| Formula | Space group | System | experiment | Method | Remark | Result |
|---|---|---|---|---|---|---|
| NaLiS2 | P3m1 | -0.75% biaxial strain in the (0001) plane | - | WC | - | conduction-band effective mass 0.48 m_e |
| trigonal Pb₂MgSe₂Te | P-3m1, #164 | [0001] axis strained uniaxially by +2.4% | - | r²SCAN | - | mean atomic volume 28.4 Å³/atom |
| ScCrGa2 | Pmmm | on the lattice of ScNbGa2 | - | SCAN | - | D(E) averaged from about 0.2 eV below to about 0.2 eV above E_F 0.591 states/eV per atom; avg. Fermi velocity v_F 3.743 10⁵ m/s; spin polarization near E_F 11.28 %; maximum atom-resolved spin moment 3.485 μ_B |
| WMoSe4 | - | sheet | - | r²SCAN | - | ionization potential (IP) 5.46 eV |
| ZrCoBi | F-43m | - | - | PBEsol | - | min. optical phonon freq. at Γ (imag. as negative) 179.7 cm-1 |
| Pd4Al3Sn | R3 | on the lattice of Pd4Al3Ge | - | r²SCAN | - | average nearest-neighbor distance ⟨d_NN⟩ 2.541 Å; Sn-site bond length averaged over the 13 nearest neighbours 2.826 Å |
| IrPt | R-3m | +3% biaxial strain in the (10-10) plane | - | LDA | - | D(E) averaged from about 0.2 eV below to about 0.2 eV above E_F 1.383 states/eV per atom; avg. Fermi velocity v_F 4.622 10⁵ m/s; energy relative to the unstrained structure 41.64 meV per atom; mean biaxial stress (tension positive) 14.60 GPa |
| Pb2CGe | R3m | - | - | PET-OMAD-S (machine-learned potential) | without LO-TO splitting | highest-frequency Γ mode without LO–TO splitting 442 cm-1 |
| trigonal PbGeSe₃ | P3m1, #156 | ε_biax = -3% in the (0001) plane | - | rVV10 | - | lattice constant a 3.882 Å; c 9.836 Å; volumetric mass density 6.685 g/cm^3; average nearest-neighbor distance ⟨d_NN⟩ 2.752 Å; shortest center-to-vertex distance in the Se coordination polyhedron 2.680 Å; maximum distance from Se to its first-shell neighbors 2.825 Å |
| rhombohedral TiAlO₃ (titanium aluminum oxide) | R3c, #161 | - | - | MACE-MPA-0 (machine-learned potential) | without LO-TO splitting | highest-frequency Γ mode without LO–TO splitting 678 cm-1 |
| Hf6C5 | C2/m | - | - | LDA | - | volumetric mass density 13.03 g/cm^3; average nearest-neighbor distance ⟨d_NN⟩ 2.217 Å; lattice constant a 5.611 Å; unit cell dimension b 9.704 Å; c 5.616 Å; conventional unit-cell parameter β 109.5 deg |
| delta′-NbN | P6₃/mmc, #194 | - | volume 10.55 Å³/atom (diffraction) | PBEsol | - | mean atomic volume 10.5 Å³/atom |
| tetragonal Ba₂TaRuO₆ (barium tantalum ruthenium oxide) | P4/mmm, #123 | [100] axis strained uniaxially by -3% | - | r²SCAN | - | net magnetization 0.11 μB per atom |
| SnSi3 | P-4m2 | - | - | PBE | - | polycrystalline shear modulus in the Voigt-Reuss-Hill approximation 46.97 GPa; E_VRH 115.2 GPa; elastic modulus C11 139.6 GPa; elastic modulus C12 23.95 GPa; elastic modulus C13 46.34 GPa |
| trigonal ZrSSe | P3m1, #156 | - | ZrSSe (P-3m1): band gap 1.46 eV (single crystal, n-type, approximate) | LDA | - | calculated VBM–CBM gap 0.31 eV |
| hexagonal intermetallic TaWCo₆ | P-6m2, #187 | ε_biax = +0.75% in the (11-20) plane | - | PET-OMat-S (machine-learned potential) | - | mean atomic volume 11.9 Å³/atom |
| tetragonal ordered AlP₀.₇₅As₀.₂₅ | I-42m, #121 | - | - | WC | - | directional harmonic mean hole mass ⟨1/m_h*⟩⁻¹ 0.315 m_e |
| hexagonal MoNbS₃Se | P-6m2, #187 | - | - | PBE | doubtful: the average over energy may be far from the value at the Fermi level itself, and can even change the other way | D(E) averaged from about 0.4 eV below to about 0.4 eV above E_F 0.370 states/eV per atom |
| orthorhombic ordered Sn₀.₅Ge₀.₅O₂ | Pmn2₁, #31 | - | - | MACE-MPA-0+D3(BJ) (machine-learned potential) | - | mean atomic volume 11.0 Å³/atom |
| SnGeBi₄Te₈ | - | two-dimensional structure, under an in-plane biaxial strain of +2.4% | - | PBE | - | E_vac − E_CBM 4.61 eV |
| Li2PtCd | F-43m | - | - | PBE | - | D(E) averaged from about 0.2 eV below to about 0.2 eV above E_F 0.314 states/eV per atom; avg. Fermi velocity v_F 7.629 10⁵ m/s; polycrystalline shear modulus in the Voigt-Reuss-Hill approximation 11.71 GPa; E_VRH 33.17 GPa; elastic modulus C11 67.73 GPa; elastic modulus C12 65.35 GPa |
| rhombohedral CuBiNF | R3m, #160 | at the lattice parameters of CuBiNH | - | LDA | - | avg. Fermi velocity v_F 2.694 10⁵ m/s |
| infinite-layer CaCuO₂ | - | ε_biax = +3.6% in the (001) plane | - | PW91 | - | D(E) averaged from about 0.2 eV below to about 0.2 eV above E_F 0.217 states/eV per atom; avg. Fermi velocity v_F 5.751 10⁵ m/s; energy relative to the unstrained structure 37.11 meV per atom; mean biaxial stress (tension positive) 13.13 GPa |
| MgZn7S8 | P3m1 | +2% biaxial strain in the (0001) plane | - | MACE-MPA-0 (machine-learned potential) | - | energy relative to the unstrained structure 6.712 meV per atom; mean biaxial stress (tension positive) 2.528 GPa |
| trigonal Ge₃S₂Se | P-3m1, #164 | - | - | PET-OMAD-S (machine-learned potential) | - | E_form -0.26 eV per atom |
| cubic intermetallic CaHfFe₄ | F-43m, #216 | - | - | rev-vdW-DF2 | - | D(E) averaged from about 0.2 eV below to about 0.2 eV above E_F 0.804 states/eV per atom; spin polarization near E_F 17.31 %; maximum atom-resolved spin moment 1.562 μ_B |
| trigonal TaWSe₄ (tantalum tungsten selenide) | P-3m1, #164 | [1-100] axis strained uniaxially by +0.8% | - | PBE+D3(BJ) | - | mean atomic volume 20.7 Å³/atom |
| orthorhombic Ba₂ZnAsBi | Ima2, #46 | [100] axis strained uniaxially by +0.8% | - | PBE | - | energy relative to the unstrained structure 0.358 meV per atom; uniaxial stress σ (positive in tension) 0.448 GPa |
| ordered MoSe₁.₇₅S₀.₂₅ | - | two-dimensional structure, under an in-plane biaxial strain of -1% | - | GFN1-xTB (tight binding) | - | conduction-band effective mass 0.61 m_e |
| monoclinic Mo₂SSe₂Te | Cm, #8 | +2.4% [001] uniaxial strain, lateral dimensions fixed | - | PET-OMAD-S+D3(BJ) (machine-learned potential) | - | energy relative to the unstrained structure 6.076 meV per atom; uniaxial stress σ (positive in tension) 4.087 GPa |
| orthorhombic KBeN (potassium beryllium nitride) | Cmce, #64 | - | - | PBEsol | - | volumetric mass density 2.558 g/cm^3; average nearest-neighbor distance ⟨d_NN⟩ 2.043 Å; lattice constant a 9.737 Å; unit cell dimension b 5.753 Å; c 5.759 Å; K-site bond length averaged over the 11 nearest neighbours 2.914 Å |
| Cs2RbFe3F9 | R-3m | - | - | PBE+U | - | lattice constant a 6.343 Å; c 22.68 Å |